First-principles data

[GGA-PBEsol] Mg2AsN3 (space group Cmc21): mean electronic relative permittivity = 4.812, long-wavelength refractive index (mean over directions) = 2.194
[LAK] LiBGeO4 (space group I-4), on the lattice of LiBSiO4: computed smallest direct gap = 6.308 eV
[PET-OMAD-S (machine-learned potential)] Mg4ZnO5 (space group R-3m): bulk modulus = 171 GPa
[GGA-PBEsol] Ga3P2As (space group P63mc) (remark: without LO-TO splitting): highest zone-center phonon frequency = 378 cm-1
[PET-OMAD-S (machine-learned potential)] TiNbMo2 (space group Fm-3m): volume = 15.8 Å³/atom
[PBEsol+DMFT] FeCoNi2 (space group P4/mmm): largest lasting moment of a d shell in the paramagnet = 2.375 μB, largest instantaneous moment of a d shell = 2.660 μB
[r²SCAN] Ag2GeS3 (space group Cc), -1% biaxial strain in the (010) plane: volume = 22.0 Å³/atom; vs expt.: unstrained Ag2GeS3 (Cmc21): volume = 22.06 Å³/atom (diffraction)
[GGA-PBEsol] Pd2AlGa (space group P4/mmm): lowest optical phonon at the zone centre (negative if imaginary) = 86.43 cm⁻¹